| compound | space group | functional | result | experiment |
|---|---|---|---|---|
| O3 Si1 Sr1 | Cm | PBE | mean atomic volume 15.3 Å3/atom | O3 Si1 Sr1 (C2/c): volume 14.87 Å³/atom (293 K, diffraction) |
| F6 Fe1 V1 | Imma | r2SCAN+U | theoretical E$_{g}$ (direct) 1.38 eV | - |
| Pb2YF7 | C2/c | r2SCANh | mean atomic volume 14.1 Å3/atom | - |
| CsK2Au3Bi2 | R-3m | HSE06 with spin-orbit coupling | HSE06+SOC band gap 0.97 eV; signed inversion gap at the HSE06 level (positive if normal, negative if inverted) 0.97 eV | - |
| tolbachite (CuCl$_{2}$) | - | r2SCAN+rVV10 | theoretical density 3.51 g/cc; energy above the convex hull of competing phases -159 meV/atom; atomization energy per atom 3.06 eV atom⁻¹ | density 3386 kg/m³ (298 K), cohesive energy 2.85 eV per atom (heats of formation) |
| scheelite-type KIO$_{4}$ | - | r²SCAN | mass loss as O$_{2}$ in the first decomposition step 7.0 % | - |
| Na1 S2 Zr1 | R$\bar{3}$m | r²SCAN | theoretical density 3.74 g/cc; energy above the convex hull of competing phases 9 meV/atom; atomization energy per atom 4.91 eV atom⁻¹; DOS at the Fermi level 0.37 per eV per atom | - |
| Ni3 S4 U1 | Pm$\bar{3}$n | r²SCAN | E$_{f}$ -0.92 eV atom⁻¹ | - |